Compound  Space group  Case  Theory  Calculated E_g [eV]  expt.
AgAuCa4O6  C2/m  1/1 superlattice  OFR2  0.00  -
D03 Fe3Ga  Fm-3m  -  TASK  0.00  -
Ca2GeN2Rh2Si  P4mm  1/1 superlattice  HISS  0.00  -
AsPS4Te2  P1  1/1 superlattice  DFT (PBEsol)  0.79  -
CdPbSTe  R3m  -  M06-SX  1.26  -
ReSSe  F-43m  -  HSE06 hybrid DFT  1.03  ReSSe (alloy, P-1): optical gap = 1.39 eV (exciton peak in optical absorption)
ZrTaV2GeSi  P4mm  1 + 1 superlattice  mBEEF  0.00  -
HfVSe2S2  P-3m1  2 + 2 superlattice  rMS-RPBEl  0.00  -
Lu2H2ClI3  P3m1  -  Hartree-Fock  10.18  -
Ag2Cu2GaInSc2  P-4m2  2/2 superlattice  HSE06 hybrid DFT  0.00  -
indium monobromide  Fm-3m  -  GW (G0W0@r2SCAN)  1.92  InBr (Cmcm): band gap = 2.13 eV (an indirect exciton gap, at 2 K, by wavelength-modulated absorption, on a single crystal)
MnCoFe2Al8  P4/mmm  2 + 2 superlattice  HSE06 hybrid DFT  0.00  -